With r²SCAN, we obtain for a S$_{\mathrm{O}}$ center (site 2 of 3) in Ag$_6$ClF$_3$Mo$_2$O$_7$ (P3m1) (1 out of 14) a substitution energy E$_{sub}$ of 1.82 eV.
Calculations on a Ga$_{\mathrm{Al}}$ center in delafossite AlCuO$_2$ (R$\bar{3}$m) (1 out of 7) with HISS yield a computed widest band gap in the vicinity of the Fermi level of 4.285 eV and a computed highest occupied to lowest unoccupied eigenvalue gap of 4.285 eV.
With HSE06+BSE, we obtain for an atomically thin sheet of Cl$_2$Ti (R3m) (layer number N = 1) an E$_B$ of the lowest-lying direct exciton of 0.761 eV and a lowest optically allowed excitonic transition energy of 0.987 eV.
With SG4, we obtain for CdHg2S2Se (Cmc21) (remark: doubtful: it includes the strain energy of another functional's geometry) a formation energy from the elements of -0.27 eV atom⁻¹.
With GGA-PBEsol, we obtain for the (11$\bar{2}$0) face of Ag$_2$As$_2$CaSr (P$\bar{3}$m1) (11.1 Å slab) a computed band gap of 0.00 eV.
Calculations on a sheet of BiSb2Te4 (R-3m) (1 layer) with PET-OMat-S (machine-learned potential) (remark: doubtful: it includes the strain energy of another functional's geometry) yield a formation energy from the elements of -0.09 eV atom⁻¹.
With r²SCAN, we obtain for a Ga$_{\mathrm{B}}$ center in B$_2$FeIr$_5$Sc$_2$ (P4/mbm) (1 out of 8) a density of states within about 0.4 eV of the Fermi energy of 0.304 states/eV per atom, a spin polarisation in the vicinity of the Fermi level of 2.62 %, a net spin magnetization integrated over the cell of 18.25 μB and a largest atomic spin magnetic moment of 3.436 μB.
With r²SCAN, we obtain for ScInGaCrO6 (R3) a formation energy from the elements of -2.50 eV atom⁻¹.
Calculations on a Hf$_{\mathrm{Pt}}$ center in N$_2$Pt (Pa$\bar{3}$) (1 out of 8) with HSE yield a computed widest band gap in the vicinity of the Fermi level of 1.682 eV and a computed highest occupied to lowest unoccupied eigenvalue gap of 1.682 eV.
With PBEsol+SOC, we obtain for NpN (Fm-3m) a density of states within about 0.2 eV of the Fermi energy of 1.909 states/eV per atom, a largest atomic spin magnetic moment of 2.223 μB and a largest single-atom μ$_{orb}$ (magnitude) of 2.319 μB. Measurements on it find an ordered moment of 1.4 μB (polycrystal, for Np).
Calculations on Sc$_5$Si$_3$ (P6$_3$/mcm) with r²SCAN yield a density of states within about 0.4 eV of the Fermi energy of 0.602 states/eV per atom.
Calculations on a Bi$_{\mathrm{Sb}}$ center in tetradymite-type Sb$_2$SeTe$_2$ (R$\bar{3}$m) (1 out of 14) with r2SCAN+rVV10 yield a substitution energy E$_{sub}$ of -0.36 eV.
With r²SCAN, we obtain for Au substituting for Ru in hcp Ru (P63/mmc) (1 in 36) a substitution energy E$_{sub}$ of 1.20 eV.
Calculations on a N$_{\mathrm{C}}$ center (site 2 of 2) in C$_3$SbTi$_4$ (P6$_3$/mmc) (x_N = 5.56%) with r²SCAN yield a unit-cell parameter a of 3.147 Å, a unit-cell parameter c of 23.22 Å, an average distance from the dopant site to its 6 nearest neighbors of 2.165 Å and a lattice volume change on a per-atom basis of -0.199 %.
Calculations on the (010) face of lapieite (CuNiS$_3$Sb) (3.7 Å slab) with r2SCAN+SOC yield a computed minimum vertical band gap of 0.312 eV.
With LDA, we obtain for a Cu$_{\mathrm{Rh}}^{0}$ center (next to 1 Cu, 8 Hf and 5 Rh) in CuHf$_5$Rh$_4$ (P4/mmm) (simulation box of 40 atoms) a density of states within about 0.4 eV of the Fermi energy of 0.799 states/eV per atom.